vdW-DF-cx run on NbWSe2Te2 (P-6m2), neutral Te-on-Se antisite, 24-atom cell, from the pure elements (remark: doubtful: it includes the strain energy of another functional's geometry) finished: formation enthalpy = 0.56 eV
PBE run on ZrNbCN (P4/mmm), (110) surface, 6.9 Å thick film finished: mean NN distance = 2.203 Å, film thickness measured between the outermost atomic centers = 4.745 Å, separation of the closest pair of atoms = 2.064 Å
PBEsol run on TiNiGeSi (Pmn21), (100) surface, 7.7 Å thick film finished: work function Φ = 4.35 eV
MACE-MPA-0 (machine-learned potential) run on Hg5SeTe4 (Cm) finished: B_0 = 37 GPa
PBEsol run on ThHg2, (11-20) film, ~7 Å thick, outermost Hg replaced by Zn finished: calculated energy gap = 0.00 eV
PET-OMat-S (machine-learned potential) run on SnSi5C6 (P3m1), neutral vacant silicon site (site 2 of 5), pure-element reservoirs, 36-atom supercell finished: formation enthalpy = 6.95 eV
PET-OMat-S (machine-learned potential) run on Sc4AlInN6 (Pm) finished: polycrystalline shear modulus in the Voigt-Reuss-Hill approximation = 123.5 GPa, Young's modulus (Voigt–Reuss–Hill average) = 305.3 GPa, maximum phonon frequency at Γ (simulation cell) = 661.4 cm^-1, mixing energy relative to Sc2InN3 and Sc2AlN3 in the P21/m structure = 25.42 meV/atom
non-SCC DFTB (tight binding) run on rutile-type SiO2 finished: mean atomic volume = 7.5 Å^3/atom [expt.: volume 7.79 Å³/atom (diffraction)]
r²SCAN run on La5YO9 (Cm) finished: cell length a = 13.86 Å, length of lattice vector b = 3.909 Å, lattice constant c = 9.084 Å
optB88-vdW run on LaIrP (I41md), (110) surface, 8.7 Å film finished: N(E) within ~0.2 eV of E_F = 0.530 states/eV per atom
HSE06 run on BiSbTe3 (R3m), sheet, 1 layer (remark: doubtful) finished: electron affinity = 4.21 eV
PET-OMAD-S (machine-learned potential) run on Y3InP4 (Pm-3m), neutral yttrium antisite on the indium site, pure-element reservoirs, 32-atom supercell finished: formation enthalpy = -3.45 eV